## InGaN2 [R-3m]
PW91 results
calculated largest gap near EF: 0.405 eV
calculated energy of the lowest unoccupied state relative to the highest occupied state: 0.405 eV
experiment: In0.5Ga0.5N (alloy, wurtzite, P63mc): band gap = 1.75 eV (film, 295 K, optical absorption)